Simulation summary

| Compound | Space group | Case | Theory | Remark | Result | expt. |
|---|---|---|---|---|---|---|
| hexagonal GdNi₄B | P6/mmm | - | DFT (r2SCAN) | - | formation energy per atom -0.4 eV atom⁻¹ | - |
| orthorhombic CsLuHgTe₃ (0 1 1) | Cmcm | - | r2SCAN+rVV10 | - | surface energy σ 0.4 J/m2 | - |
| trigonal BaMg₂Bi₂ (101̄1) | P3̄m1 | - | DFT (r2SCAN) | - | VBM depth below vacuum 3.8 eV | - |
| monoclinic CsAsSe₂ (1 1 2̄) | P2₁/c | - | r2SCAN+rVV10 | - | surface energy σ 0.3 J/m2 | - |
| hexagonal MgPtCd (101̄1) | P6₃/mmc | - | DFT (r2SCAN) | - | surface energy σ 1.1 J/m2 | - |
| orthorhombic Ba₄SbCl₅ | Pmn2₁ | - | DFT (r2SCAN) | - | bulk modulus 28 GPa | - |
| BaMg5Sb4 | P-3m1 | - | r2SCAN+rVV10 | - | elongation of the Wulff shape 1; flatness of the Wulff construction 1.171; surface area fraction of the dominant form on the equilibrium crystal shape 71 %; surface energy weighted by Wulff facet area fractions 0.49 J/m2; E_form (5 nm NP) -0.589 eV atom⁻¹; equilibrium morphology sphericity 0.86 | - |
| perovskite BaZrS₃ | Pnma | - | DFT (r2SCAN) | - | mass per unit volume 4.29 g/cm³; decomposition energy (negative if stable) -26 meV per atom; atomisation energy per atom 5.46 eV atom⁻¹ | - |
| NiAs-type ZrTe (101̄1) | P6₃/mmc | - | r2SCAN+rVV10 | - | work function Φ 3.5 eV | - |
| Y8Si11 | Imm2 | interstitial N | DFT (r2SCAN) | - | binding energy of a single interstitial N atom 0.79 eV; change in cell volume induced by one extra nitrogen atom 4.4 Å³; change in total magnetization of the cell upon insertion of one N atom 0.00 μB | - |
| orthorhombic GdMg₂Cu | Cmcm | - | DFT (r2SCAN) | - | mass per unit volume 5.14 g/cm³; decomposition energy (negative if stable) 8 meV per atom; atomisation energy per atom 2.98 eV atom⁻¹; electronic DOS g(EF) 0.51 per eV per atom | - |
| Fe2Si3 | P-3m1 | - | DFT (r2SCAN) | - | mass per unit volume 5.59 g/cm³; decomposition energy (negative if stable) 107 meV per atom; atomisation energy per atom 4.84 eV atom⁻¹; electronic DOS g(EF) 0.62 per eV per atom | - |
| cubic Cs₃VSe₄ | I4̄3m | - | an optimally tuned hybrid (PBE-based, with a spin-orbit correction) | - | computed Eg,dir − Eg,fund (OT hybrid functional) 0.00 eV | - |
| tetragonal GdNi₂Sn₂ (1 0 2) | P4/nmm | slab: large | RPBE | - | RPBE adsorption energy of O -1.778 eV | - |
| tetragonal ThCo₂Ge₂ | I4/mmm | non-spin-polarized | DFT (r2SCAN) | - | formation energy per atom -0.5 eV atom⁻¹ | - |
| tetragonal BaCdPF | P4/nmm | carriers: holes | hybrid DFT (HSE06) | - | non-SOC HSE06 hole mass mh along the lowest-mass direction 0.43 mₑ; assured valence-band density of states effective mass at the HSE06 level without spin–orbit interaction 2.70 mₑ; hole Fermi surface complexity factor (HSE06, no SOC) 8.6; assured hole Fermi surface complexity factor (HSE06, without SOC) 8.6; non-SOC HSE06 minimum direct energy separation between VB and VB−1 near the valence band top 0.00 eV | - |
| cubic BaTa₂O₆ | Fm3̄m | - | hybrid DFT (HSE06) | - | volume 14 Å3/atom | - |
| tetragonal CuMg₃₁O₃₂ | P4/mmm | - | DFT (r2SCAN) | - | mass per unit volume 3.71 g/cm³; decomposition energy (negative if stable) 9 meV per atom; atomisation energy per atom 5.20 eV atom⁻¹ | - |
| FeZn | P4/mmm | (101) surface | DFT (r2SCAN) | - | meta-GGA (r2SCAN) adsorption energy for *O -0.56 eV; meta-GGA (r2SCAN) adsorption energy for *N -0.04 eV; nitrogen adsorption energy minus oxygen adsorption energy with the r2SCAN meta-GGA functional 0.52 eV | - |
| orthorhombic CsVO₃ | Pbcm | - | hybrid DFT (HSE06) | - | computed minimum direct band gap 4.74 eV; computed Eg (with SOC) 4.71 eV | band gap 3.1 eV (powder, 295 K, diffuse reflectance) |
| orthorhombic PrAsO (0 1 1) | Imm2 | - | DFT (r2SCAN) | on the O side of (011), N next to Pr, H to O | DFT-r2SCAN energy of side-by-side NH₃ dissociation products -0.15 eV | - |
| rhombohedral V₁₃Mo₂₆C₂₆Cl | R3̄ | non-spin-polarized | DFT (r2SCAN) | - | mass per unit volume 7.94 g/cm³; atomisation energy per atom 6.34 eV atom⁻¹; electronic DOS g(EF) 0.467 per eV per atom | - |
| hexagonal NiAuIn | P6₃/mmc | - | DFT (r2SCAN) | - | mass per unit volume 12.80 g/cm³; decomposition energy (negative if stable) 118 meV per atom; atomisation energy per atom 3.54 eV atom⁻¹; electronic DOS g(EF) 0.43 per eV per atom | - |
| CsIn5S8 | C2/m | - | hybrid DFT (HSE06) | - | computed energy gap 2.4 eV | - |
| BaErCuS3 | Cmcm | - | hybrid DFT (HSE06) | 4f moments left out | magnetic moment per atom 0.0 μ_B/atom | - |
| tetragonal Hf₂Be₂Ga (1 0 0) | P4/mbm | - | DFT (r2SCAN) | - | work function Φ 3.5 eV | - |
| monoclinic Na₂ZnSiO₄ | Pc | - | hybrid DFT (HSE06) | - | volume 13 Å3/atom | volume 12.51 Å³/atom (diffraction) |
| 6H-SiC | - | Cr dopant on a Si site | the study of a defect in DD-RSH-CAM (with r2SCAN's lattice and size correction) | - | EA − E_VBM of the defect (DD-RSH-CAM) 2.27 eV; distance of the deepest charge transition level from the closer band edge, calculated with DD-RSH-CAM 0.87 eV | - |
| ErCu2ScTe4 | P2/m | - | r2SCAN+rVV10 | - | formation energy per atom -1.0 eV atom⁻¹ | - |
| orthorhombic Pu₁₁Ru₄Sn₉ | Cmmm | - | DFT (r2SCAN) | - | formation energy per atom -0.5 eV atom⁻¹ | - |
| monoclinic AuNb₂Se₆ | C2/m | - | r2SCAN+rVV10 | - | elongation of the Wulff shape 1.28; flatness of the Wulff construction 2.63; surface area fraction of the dominant form on the equilibrium crystal shape 55 %; surface energy weighted by Wulff facet area fractions 0.371 J/m2; E_form (5 nm NP) -0.610 eV atom⁻¹; equilibrium morphology sphericity 0.74 | - |
| triclinic RuSi₄P₄ | P1 | - | r2SCAN+rVV10 | - | volume 17 Å3/atom | - |